{"formula": "Li (metallic lithium)", "sg": "Im-3m, no. 229", "xc": "LDA", "calculated band gap [eV]": 0.00, "measured": "band gap = 0 eV (bcc, a metal, no gap)"}
{"formula": "Au2Al2SeS3", "sg": "C2", "xc": "MACE-MPA-0 (machine-learned potential)", "lowest optical phonon frequency at Γ (imaginary shown as negative) [cm^-1]": -37.99}
{"formula": "ZrSc7As4", "sg": "I-42m", "xc": "HSE06", "volume per atom [Å³/atom]": 19.9}
{"formula": "ordered BaSe0.5Te0.5", "sg": "P4/mmm, no. 123", "xc": "PET-OMat-S (machine-learned potential)", "heat of formation [eV atom⁻¹]": -1.89}
{"formula": "Al2STe2", "sg": "Imm2, no. 44", "case": "lattice fixed to that of Ga2STe2", "xc": "SCAN+rVV10", "calculated E_g (direct) [eV]": 2.699}
{"formula": "Ge3SeTe2", "sg": "P3m1, no. 156", "case": "under biaxial strain of +2.4% in the (0001) plane", "xc": "PBEsol", "remark": "without LO-TO splitting", "highest phonon wavenumber at q = 0 (without LO–TO splitting) [cm^-1]": 173}
{"formula": "Cu3Ti", "sg": "Pmmn, no. 59", "case": "-0.5% axial strain in the [100] direction", "xc": "PBEsol", "remark": "without LO-TO splitting", "highest phonon wavenumber at q = 0 (without LO–TO splitting) [cm^-1]": 278}
{"formula": "orthorhombic copper germanium selenide", "xc": "HSE12s+SOC", "volume per atom [Å³/atom]": 22.0, "measured": "Cu2GeSe3 (Cc): volume = 21.48 Å³/atom (293 K, diffraction)"}
{"formula": "Cu3Au-type Pt3Ti", "case": "P = 4 GPa", "xc": "r2SCAN", "volume per atom [Å³/atom]": 14.8, "measured": "Pt3Ti (Pm-3m) at ambient pressure: volume = 14.80 Å³/atom (diffraction)"}
{"formula": "NbMoS4", "sg": "Amm2", "xc": "GFN1-xTB (tight binding)", "remark": "doubtful: it relaxed to a cell whose proportions differ from the given one's by over 8%; without LO-TO splitting", "highest phonon wavenumber at q = 0 (without LO–TO splitting) [cm^-1]": 375}
{"formula": "ZrLuYP3", "sg": "Cmcm, no. 63", "xc": "HSE06", "volume per atom [Å³/atom]": 20.5}
{"formula": "VCsI3", "sg": "P6_3/mmc, no. 194", "xc": "HSE06", "remark": "not the ground state", "heat of formation [eV atom⁻¹]": -1.47}